Calculated properties

| formula | space group | system | theory | remark | result | expt. |
|---|---|---|---|---|---|---|
| TaZn | P4/mmm | - | PET-MAD-S 1.6 (machine-learned potential) | - | lowest optical phonon at the zone centre (negative if imaginary) 158.0 cm⁻¹ | - |
| Cd2O4SnZn | Imma | - | HSE | - | volume 13.4 Å³/atom | - |
| FH4Na5 | R-3m | - | PBEsol+D3(BJ) | - | hole mass (harmonic mean over directions) 2.115 m_e | - |
| As4IrNiRu2Sr2 | C222 | (010) biaxial strain, ε_∥ = -3.6%, ε_⊥ = 0 | r²SCAN | - | mean distance to the nearest neighbour 2.530 Å; shortest distance from Ru to its first shell of neighbours 2.383 Å; longest distance from Ru to its first shell of neighbours 2.384 Å | - |
| LiO8 | Cm | at 6 gigapascals | r²SCAN | - | density of states within about 0.2 eV of the Fermi level 0.244 states/eV per atom | - |
| coesite (silica) | - | +1.2% biaxial strain parallel to (100) | r²SCAN | without LO-TO splitting | top optical phonon 1201 cm-1 | unstrained SiO2 (P42/mnm): highest zone-centre phonon = 966.2 cm⁻¹ (Raman) |
| NbPdWZr | Immm | +2% uniaxial deformation along [010], cell otherwise fixed | optB88-vdW | - | density of states within about 0.2 eV of the Fermi level 0.837 states/eV per atom | - |
| HfSeH2 | R3m | - | BLYP | - | volume 12.7 Å³/atom | - |
| Ca6GeO8 | Fm-3m | - | GGA-PBEsol | - | lowest optical phonon at the zone centre (negative if imaginary) 131.0 cm⁻¹; mean lattice thermal conductivity at 300 K 8.311 W/(m K); mean lattice thermal conductivity at 300 K with a single isotope of each element 8.391 W/(m K); mean electronic relative permittivity 3.654; long-wavelength refractive index (mean over directions) 1.911; birefringence (extraordinary less ordinary index) 0.000 | - |
| Ca2MgO3 | P-3m1 | - | GGA-PBEsol | without LO-TO splitting | top optical phonon 556 cm-1 | - |
| LaMgZn2Al2 | P-3m1 | - | PBEsol+D3(BJ) | - | volume 19.1 Å³/atom | - |
| La2Ta3NbIr4 | C222 | - | r²SCAN | - | volume 21.3 Å³/atom | - |